Simulation summary

| crystal | space group | system | functional | remark | formation energy [eV per atom] | experiment |
|---|---|---|---|---|---|---|
| Y2CuAl3 | Cm | - | DFT-HSE06 | doubtful: it includes the strain energy of another functional's geometry | -0.5 | - |
| I1 Pd1 Te1 | P42/mmc, no. 131 | - | DFT-r2SCAN | - | -0.4 | - |
| Co2 Ga3 Ti3 | P-62m, no. 189 | - | PET-OMat-S (machine-learned potential) | - | -0.5 | - |
| BaAg4Zn4 | I4/m | - | DFT-r2SCAN | - | -0.1 | - |
| Al1 Ir1 Rh1 W1 | I4/mmm, no. 139 | - | DFT (LDA) | - | -0.6 | - |
| Al3 Ir6 Rh6 Ti1 | Fmm2, no. 42 | - | DFT-PBEsol | - | -0.5 | - |
| Cl6 Cu2 Sn1 | R-3, no. 148 | - | vdW-DF-cx | - | -0.9 | - |
| Nb1 Se4 Zr1 | P2/m, no. 10 | sheet, 1 ML | MACE-MPA-0 (machine-learned potential) | doubtful: it includes the strain energy of another functional's geometry | -1.0 | - |
| In6P5As | C2 | - | DFT-PBEsol | - | -0.2 | - |
| Cd1 Se2 Te1 Zn2 | P3m1, no. 156 | - | PET-OMAD-S+D3(BJ) (machine-learned potential) | - | -0.5 | - |
| Au4 Pd3 Y1 | Immm, no. 71 | - | PET-OMat-S (machine-learned potential) | - | -0.5 | - |
| As1 I1 Mg4 Se2 | I-4, no. 82 | - | PET-OMat-S (machine-learned potential) | - | -1.0 | - |
| CaLa2ZrO6 | R-3 | - | DFT-PBEsol | - | -3.4 | - |
| Al1 Au2 Ca1 | R-3m, no. 166 | - | DFT-PBEsol | - | -0.6 | - |
| Br6 La1 Rb1 Tl2 | R3, no. 146 | - | r2SCAN+rVV10 | doubtful: it relaxed to a cell whose proportions differ from the given one's by over 8% | -1.8 | - |
| Al3 Ba1 Zn1 | I-4m2, no. 119 | - | DFT-PBEsol | - | -0.2 | - |
| Br3 Cl1 Cs2 F2 Ge1 | Fmm2, no. 42 | - | DFT-HSE06 | - | -1.8 | - |
| Pt2 Sc1 Y1 | Fm-3m, no. 225 | - | DFT-r2SCAN | - | -1.3 | - |
| Cr6 Ge5 Nb1 Sn1 | P-6m2, no. 187 | - | SCAN | doubtful: it includes the strain energy of another functional's geometry | 0.0 | - |
| alpha-copper(I) tetrabromoaluminate | - | - | PET-OMAD-S (machine-learned potential) | - | -0.9 | - |
| Ru1 V3 | Cmcm, no. 63 | - | r2SCAN+SOC | - | -0.3 | - |
| Ba1 Se2 Zn1 | P42/m, no. 84 | - | DFT-r2SCAN | - | -1.5 | - |
| Ta2Pt2SiGe | Pmn21 | - | LAK | doubtful: it includes the strain energy of another functional's geometry | -0.6 | - |
| Hg4 Pb1 Se5 | Imm2, no. 44 | - | DFT-HSE06 | - | -0.3 | - |
| Co2 Ir2 Ru1 | P-3m1, no. 164 | - | mBEEF | doubtful: it includes the strain energy of another functional's geometry | 0.0 | - |
| ordered In0.4Ga0.2Al0.4P0.6Sb0.4 | C2, no. 5 | - | DFT-PBEsol | - | -0.2 | - |
| ordered Zr0.5Ti0.5O2 | Pmma, no. 51 | - | DFT-r2SCAN | - | -3.4 | ZrTiO4 (alloy, Pbcn): formation enthalpy = -2024 kJ/mol (298.15 K, oxide-melt solution calorimetry) |
| In4Bi2SeS7 | Cm | - | DFT-PBEsol | - | -0.4 | - |
| Ca1 O6 Pb1 Sr1 Zr1 | R3, no. 146 | - | DFT-HSE06 | - | -2.5 | - |
| Nb1 O6 Sn1 Ta1 | Cm, no. 8 | - | DFT-PBEsol | - | -2.4 | - |
| Ni2 Si6 Ti1 | P-3m1, no. 164 | - | DFT-PBEsol | - | -0.4 | - |
| V8Sn | I4/mmm | - | PET-OMat-S (machine-learned potential) | - | 0.0 | - |